Crystal; Space group; Functional; Remark; Magnetic moment [μB/atom]; measured
triclinic TlGaSi2O6; P1; r²SCAN; -; 0.0; -
AlAsO4; Cmmm; r²SCAN; -; 0.0; -
inverse Heusler Fe2CoSi; F-43m; r²SCAN; -; 1.3; saturation moment per atom 1.22 μB (polycrystal, 5 K, SQUID magnetometry at 5 T)
Li4CaC18As; P3m1; r²SCAN; -; 0.0; -
triclinic NaPb2LaSnSe5; P1; r²SCAN; -; 0.0; -
monoclinic BaSr2Nb4O8Te; P2_1/m; r²SCAN; -; 0.0; -
tetragonal CoTaO4 (cobalt tantalum oxide); P-42_1m; r²SCAN; -; 0.0; -
Sr4Bi3Br; Pm-3m; r2SCAN+rVV10; -; 0.0; -
LuCu; Pnma; r2SCAN+rVV10; -; 0.0; -
tetragonal yttrium oxytelluride; I4/mmm; r²SCAN; -; 0.0; -
IrGe; P63/mmc; r²SCAN; -; 0.0; -
MoP2S2; P3m1; HSE06+D3; -; 0.0; -
monoclinic Tl2GeS4; P2_1/c; r2SCAN+rVV10; -; 0.0; -
tetragonal Mg2AlSbN4; I-4; r2SCAN+rVV10; -; 0.0; -
orthorhombic hafnium zirconate; Pmma; PBE0; -; 0.0; -
SrAu2Ge2; I4/mmm; r²SCAN; -; 0.0; -
orthorhombic intermetallic ScCoAl2; Cmcm; r²SCAN; -; 0.0; -
NaLiZn3Ge3P4S4; P-4; HSE; -; 0.0; -
Ag2WO4; Pnnm; HSE; -; 0.0; -
tetragonal MnCrN2 (manganese chromium nitride); P4/mmm; r²SCAN; -; 0.0; -
inverse perovskite potassium auride oxide; -; r²SCAN; -; 0.0; -
orthorhombic Rb4CuCdSnAs; Pmma; r²SCAN; -; 0.0; -
monoclinic Cs2Al2CH2Te3; P2/c; r²SCAN; -; 0.0; -
MnB; Cmcm; revTPSS; -; 0.9; saturation moment per atom 0.77 μB (10 K, vibrating-sample magnetometry)
trigonal CuPo; P-3m1; r²SCAN; -; 0.0; -
tetragonal Ag3AuIn2Ga2Te8; P-4; r2SCAN+rVV10; -; 0.0; -
orthorhombic BaMn2OTe2; Pmmn; r2SCAN+rVV10; -; 0.0; -
orthorhombic ZrNbO3N; Pca2_1; HSEsol; -; 0.0; -
rhombohedral Gd6BeI12 (gadolinium beryllium iodide); R-3; r²SCAN; -; 0.0; -
MoO2F; I4/m; r2SCAN+U; the magnetic order is undecided; 0.2; -
monoclinic La3YSb4Te4; Pm; r2SCAN+rVV10; -; 0.0; -
tetragonal HfBeSi (hafnium beryllium silicide); I4_1md; r2SCAN+rVV10; -; 0.0; -